Computed values

Compound  Symmetry  Case  Functional  Remark  Formation energy from the elements [eV/atom]  expt.
Ga3AlPSb3  Cm  -  GGA-PBE  -  -0.2  -
Li4H8O4Br3Cl  Pm  -  r²SCAN  doubtful: it includes the strain energy of another functional's geometry  -1.4  -
HfTi2Fe  P4/mmm  -  GGA-PBE  doubtful: it includes the strain energy of another functional's geometry  -0.1  -
GaBSbP  I2_12_12_1  -  GGA-PBE  -  0.1  -
MoTe2  P21/m  -  PET-OMAD-S (machine-learned potential)  doubtful: it includes the strain energy of another functional's geometry  -0.2  formation enthalpy -84 kJ/mol (powder, 298.15 K, quoted from O'Hare and Hope)
Cu2WP2Cl2  Fmm2  ultrathin sheet, 1-layer  r²SCAN+D3(BJ)  -  -0.1  -
LaNi2Si  R-3m  -  SevenNet-0 (machine-learned potential)  -  -0.7  -
Mg2Pb  Fm-3m  -  SevenNet-0 (machine-learned potential)  -  -0.1  formation enthalpy -50.1 kJ/mol (CaF2 type (C1), 298 K)
CoNiSi4  R-3m  -  GGA-PBE  -  -0.4  -
ordered NbAs0.5P0.5  Imm2  -  GGA-PBE  doubtful: it includes the strain energy of another functional's geometry  -0.9  -
antifluorite dilithium telluride  Fm-3m  -  GGA-PBEsol  -  -1.0  formation enthalpy -355.64 kJ/mol (298.15 K)
La2HfTiO7  Imma  -  MACE-MPA-0 (machine-learned potential)  -  -3.6  -